Simulation summary

We ran DFT-HSE06 on CaZn5Se2Te4 (P3m1) and found that its calculated minimum direct band gap is 1.588 eV.
We ran rev-vdW-DF2 on SnO (Pmn21) (-1.5% biaxial strain in the (100) plane, other dimensions held) and found that its electron effective mass m* is 0.32 m₀.
When β-UCdO4 is calculated with DFT-r2SCAN, the cell parameter a is 6.871 Å, the lattice parameter b is 7.059 Å, the unit-cell parameter c is 3.526 Å, the theoretical density is 8.047 g/cm^3, the nearest-neighbor distance averaged over all atoms is 2.073 Å and the smallest first-neighbour distance of uranium is 1.944 Å. When it is measured, a = 6.849, b = 7.023, c = 3.514 Å (diffraction, on the paper's own axes).
We ran Hartree-Fock on sodium cadmium bromide (Na2CdBr4) (Cmmm) (-1.5% uniaxial strain along [001]) and found that its median ħω of optical transitions is 16.67 eV.
When indium gallium nitride (In6GaN7) (R3) (+2.4% uniaxial strain along [1-100]) is calculated with PET-OMat-S (machine-learned potential), the total energy per atom referenced to zero strain is 4.363 meV/atom and the stress along the uniaxial loading direction (positive for tension) is 3.787 GPa.
When C6H4ClNO (P21) is calculated with r2SCAN+D3(BJ) (remark: doubtful), the electron effective mass m* is 2.89 m₀.
We ran DFT-PBEsol on strontium indium oxide (Sr7In3O2) (Cmmm) (+2% uniaxial strain along [100]) and found that its mean atomic volume is 28.0 A^3/atom.
When Zn3SiGe2C3S3 (P31m) (P31m order with 33% unlike pairs) is calculated with HSE06@PBE, the calculated band gap is 2.47 eV.
We ran DFT-HSE06 on Cs2LiCrH6 (P-3m1) (spins alternating (0001) planes) and found that its calculated band gap is 4.64 eV.
We ran rVV10 on RePt2SSe5 (P3m1) and found that its calculated band gap is 0.00 eV.
When intermetallic WRe4Al (F-43m) is calculated with vdW-DF-cx, the ΔEf is 0.33 eV atom⁻¹.
When Nb3VSe10 (Pm) is calculated with HSE06+D3(BJ), the calculated minimum direct band gap is 0.357 eV.
We ran DFT-PBEsol on K2TeBr4I2 (C2/m) (-3% biaxial strain in the (010) plane, other dimensions held) and found that its electron effective mass m* is 0.44 m₀.
We ran HISS on rhombohedral BiFeO3 (R3c) (+2% biaxial strain in the (11-20) plane) and found that its calculated minimum direct band gap is 4.377 eV and its largest local magnetic moment (spin contribution) is 4.144 μB. In experiments on unstrained BiFeO3 (R3c), the ordered moment is 3.8 μB (for Fe, approximate).
We ran DFT-PBEsol on LaGeNbO6 (P-31c) and found that its bulk modulus B is 148 GPa.
When CsVCl6 (F-43m) is calculated with DFT-PBEsol (remark: doubtful), the directionally averaged hole effective mass (harmonic mean) is 2.137 m₀.
When lead beryllium zinc telluride (PbBeZn2Te4) (P3m1) is calculated with DFT (LDA), the electron effective mass m* is 0.66 m₀.
We ran DFT (LDA) on Sc3VRu4 (R-3m) (remark: doubtful: it includes the strain energy of another functional's geometry) and found that its ΔEf is -0.52 eV atom⁻¹.
We ran PET-MAD-S 1.6 (machine-learned potential) on intermetallic Zr4Ru2NiGa (R-3m) (+1.6% uniaxial strain along [0001]) and found that its mean atomic volume is 17.5 A^3/atom.
When Hf2Rh3 (Immm) (on the lattice of V2Rh3) is calculated with DFT-PBEsol, the electronic DOS in a window of about ±0.2 eV centered on the Fermi energy is 0.605 states/eV per atom.
When Nb4Se3S5 (P3m1) is calculated with DFT (LDA) (remark: doubtful: it includes the strain energy of another functional's geometry), the ΔEf is -1.03 eV atom⁻¹.
We ran DFT-HSE06 on Ag3InP2O8 (C2/m) and found that its electron effective mass m* is 0.43 m₀.
We ran DFT-r2SCAN on strontium chromium oxide (Sr3Cr2O8) (R-3m) (remark: doubtful: the average over energy may be far from the value at the Fermi level itself, and can even change the other way) and found that its electronic DOS in a window of about ±0.4 eV centered on the Fermi energy is 0.381 states/eV per atom.
We ran DFT-r2SCAN on Pb4SnS3Se2 (I4/mmm) (at 1 GPa) and found that its cell parameter a is 4.243 Å, its unit-cell parameter c is 29.95 Å, its theoretical density is 7.400 g/cm^3 and its nearest-neighbor distance averaged over all atoms is 2.949 Å.
When TiSn4S4Se6 (P3m1) is calculated with HSE06+D3(BJ), the photon energy at which the absorption coefficient reaches 10 μm⁻¹ is 2.284 eV, the R at 589 nm is 29.55 %, the real part of the complex refractive index at 589 nm is 3.338, the extinction coefficient at 589 nm is 0.366, the real part of the complex refractive index at 193 nm is 2.572 and the extinction coefficient at 193 nm is 2.176.
We ran DFT-r2SCAN on Lu2Pt3PdGa2 (P3m1) and found that its ΔEf is -1.10 eV atom⁻¹.
When intermetallic Pt2Cu3Au3 (Pm) (Pm order with 43% unlike pairs) is calculated with DFT-PBEsol, the electronic DOS in a window of about ±0.2 eV centered on the Fermi energy is 0.405 states/eV per atom and the total energy with respect to the P2/m configuration with 67% unlike-atom pairs is 63.04 meV/atom.
When tantalum cobalt germanide (TaCoGe) (P-43m) is calculated with DFT-r2SCAN, the electronic DOS in a window of about ±0.4 eV centered on the Fermi energy is 0.461 states/eV per atom and the relative energy E_rel (reference: F-43m ordering) is 420.1 meV/atom.
When potassium cadmium tin iodide (K2CdSnI6) (R3) (-2% biaxial strain in the (0001) plane) is calculated with DFT-HSE06, the out-of-plane strain ε⊥ for the (0001) orientation is 2.733 %.
We ran DFT-PBEsol on intermetallic Au3Cd (I4/mmm) (-2% uniaxial strain along [110]) and found that its electronic DOS in a window of about ±0.2 eV centered on the Fermi energy is 0.292 states/eV per atom, its mean Fermi velocity ⟨vF⟩ is 12.66 10⁵ m/s, its total energy per atom referenced to zero strain is 2.269 meV/atom and its stress along the uniaxial loading direction (positive for tension) is -1.712 GPa.
When iron cobalt germanide (FeCo6Ge) (P-6m2) is calculated with DFT-r2SCAN, the lowest ω_opt(Γ) (< 0 if imaginary) is -703.2 cm-1.
When intermetallic HfPt8 (I4/mmm) is calculated with GFN1-xTB (tight binding), the elastic stiffness coefficient c44 is 17.91 GPa, the polycrystalline Poisson's ratio ν (Hill average) is 0.440, the vL (polycrystal) is 3.156 km s⁻¹, the S-wave velocity of the polycrystalline material is 1.032 km s⁻¹ and the ΘD (elastic) is 133.3 K.